DFT results

According to DFT-PBEsol, Li7VAs4 [C2/c] (+2.4% shear strain between [100] and [010]) has a strain energy E_s of 0.855 meV/atom and a shear stress component of 0.646 GPa.
At the DFT (r2SCAN) level, Ti2NbCN2 [Amm2] (-0.5% biaxial strain in the (100) plane) shows a lattice parameter a of 4.341 Å, a b-axis lattice constant of 4.308 Å, a cell length c of 12.92 Å, a volumetric mass density of 6.288 g/cc, an average distance from each atom to its closest neighbor of 2.125 Å and a shortest C–neighbor distance in the first coordination shell of 2.117 Å.
At the DFT-PBEsol level, diaspore-type HScO2 shows a volume of 10 Å³/atom.
According to DFT-PBE, LiPrTl2 [No. 166] has a magnetic moment per atom of 0.0 μ_B/atom.
At the PET-OMat-S (machine-learned potential) level, InSc4N5 [No. 87] shows a volume of 12 Å³/atom.
At the HSE06@PBE level, Ba2CaWS6 [No. 87] ((100) biaxial strain, ε = +2%) (remark: doubtful: the step to a band edge, which was taken from another method's bands, may not hold here) shows a theoretical E_g^dir of 1.236 eV.
At the DFT-PBE level, PtGe2 [Pnnm] shows a lattice parameter a of 5.825 Å, a b-axis lattice constant of 6.279 Å, a cell length c of 2.993 Å, a volumetric mass density of 10.33 g/cc and an average distance from each atom to its closest neighbor of 2.535 Å. In the lab, PtGe2 (Pnnm) shows a = 5.779, b = 6.197, c = 2.914 Å (diffraction, on the paper's own axes).
According to DFT (LDA), L12 ScPt3 [Pm-3m] (on the lattice of TiPt3) has a density of electronic states g(E) within roughly 0.2 eV on either side of the Fermi level of 0.669 states/eV per atom and a ⟨v_F⟩ of 3.962 10⁵ m/s.
According to DFT-PBE, LiAlW2O8 [No. 3] ((100) biaxial strain, ε = -0.75%) has a strain energy E_s of 1.221 meV/atom and an average in-plane stress (σ_xx + σ_yy)/2 (tensile > 0) of -2.129 GPa.
According to RPBE, Ga2BP3 [No. 44] (ε_biax = +3% in the (001) plane, all other strains zero) has a direction-averaged hole mass m_h (harmonic mean) of 0.236 m₀.
According to DFT-PBE, Hf3VCN3 [I4mm] (-0.5% biaxial strain in the (001) plane) (remark: doubtful) has a volume of 11 Å³/atom.
According to DFT-PBE, NbVZn6 [No. 123] ((001) biaxial strain, ε = -1.5%) has a lattice parameter a of 3.825 Å, a cell length c of 7.846 Å, a volumetric mass density of 7.754 g/cc, an average distance from each atom to its closest neighbor of 2.700 Å, a shortest V–neighbor distance in the first coordination shell of 2.698 Å and a longest center-to-vertex distance in the V coordination polyhedron of 2.705 Å.